Calculated properties

crystal	space group	case	functional	remark	result	expt.
MoTe2	-	sheet, +4.8% uniaxial strain along a shortest lattice vector, other dimensions held	MACE-MPA-0 (machine-learned potential)	-	min. optical phonon freq. at Γ (imag. as negative) 107.3 cm⁻¹	-
LaYO$_3$	Cm	+2% biaxial strain in the (001) plane	DFT-LDA	-	lattice constant a 14.67 Å; length of lattice vector b 3.612 Å; cell parameter along the c axis 8.687 Å; density 6.105 g cm⁻³; mean nearest-neighbour distance 2.266 Å; shortest O–neighbor distance in the first coordination shell 2.198 Å	-
Si3Ge3N8	Cc	+5.4% shear strain between [001] and [010]	DFT (PBEsol)	-	mean nearest-neighbour distance 1.756 Å; shortest Si–neighbor distance in the first coordination shell 1.703 Å; longest Si–neighbour distance in the first coordination sphere 1.780 Å	-
In$_2$SeS	-	2D sheet	r2SCAN meta-GGA	-	calculated E$_g$^dir 2.134 eV	-
BaAu5	P6/mmm	-	revPBE	doubtful	electronic density of states near the Fermi level (within about 0.2 eV) 0.481 states/eV per atom	-
Ge$_3$Si	C2/m	+1% uniaxial strain along [001]	HSE06 hybrid DFT	doubtful: the step to a band edge, which was taken from another method's bands, may not hold here	calculated E$_{gap}$ 0.94 eV	-
La$_2$Al$_3$In	Pmm2	-	r2SCAN meta-GGA	-	E$_{form}$ -0.54 eV per atom	-
VW$_3$	Cmmm	+0.8% biaxial strain in the (010) plane	r2SCAN meta-GGA	-	V/N 15.4 Å³ per atom	-
BaRbFe$_4$As$_4$	Cmmm	spins alternating (001) planes	DFT-LDA	doubtful: it includes the strain energy of another functional's geometry	relative energy vs. the run started from ferromagnetic order 56.44 meV per Fe atom	-
Al2SbAs	P-4m2	-	GW (G0W0 from PBE)	-	calculated E$_{gap}$ 1.37 eV	-
Cs2Te	Fm-3m	-	PET-OMAD-S+D3(BJ) (machine-learned potential)	-	E$_{form}$ -1.04 eV per atom	Cs2Te (Pnma): formation enthalpy = -1.254 eV per atom (at 298.15 K, by solution calorimetry)
wurtzite GaAs	P6$_3$mc	-	MACE-MPA-0+D3(BJ) (machine-learned potential)	-	V/N 22.9 Å³ per atom	GaAs (F-43m): volume = 22.59 Å³/atom (diffraction)
GaAlAs$_2$	Pmn2$_1$	-	DFT (PBE)	doubtful	low-frequency dielectric constant 13.8	-
glaserite-type K3NaSe2O8	P-3m1	-	HSE06@PBE	-	calculated E$_g$^dir 5.975 eV	-
wurtzite InAs	P63mc	-	DFT (PBE)	-	bulk modulus B$_0$ 50 GPa	InAs (F-43m): bulk modulus = 57.9 GPa (from measured elastic constants)
InBP2	P-4m2	+1% biaxial strain in the (001) plane	SevenNet-0 (machine-learned potential)	-	min. optical phonon freq. at Γ (imag. as negative) 134.7 cm⁻¹	-